DFT (PBE) run on cubic MnS3 (space group No. 204) finished: E_f = -0.3 eV per atom
r2SCAN meta-GGA run on B2 TaRu, NM calculation finished: E_f = -0.3 eV per atom
r2SCAN meta-GGA run on B2 TiCo (space group Pm-3m) finished: E_f = -0.4 eV per atom; vs expt.: formation enthalpy -82.6 kJ/mol (298 K, direct synthesis calorimetry)
r²SCAN+D4 run on Bi4O5Se (space group P2/c) finished: E_f = -1.2 eV per atom
r²SCAN+U run on monoclinic Li3Co2FeO6 (space group No. 12) finished: E_f = -1.7 eV per atom
r²SCAN+U run on Cu2Co9O11 (space group C2/m) finished: E_f = -1.1 eV per atom
r2SCAN meta-GGA run on cubic LaNiO3 finished: E_f = -2.5 eV per atom
r²SCAN+rVV10 run on tetragonal KBa2Br5 (space group No. 140) finished: E_f = -2.4 eV per atom
r2SCAN meta-GGA run on triclinic TlCuF6 (space group No. 2) finished: E_f = -1.7 eV per atom
r²SCAN+rVV10 run on rhombohedral HgTa2S4 (space group No. 166) finished: E_f = -1.0 eV per atom
HSE06+D3 run on monoclinic CdAsO2Cl (space group No. 4) finished: E_f = -1.2 eV per atom
DFT (PBE) run on tetragonal NaInPo2 (space group No. 122) finished: E_f = -0.4 eV per atom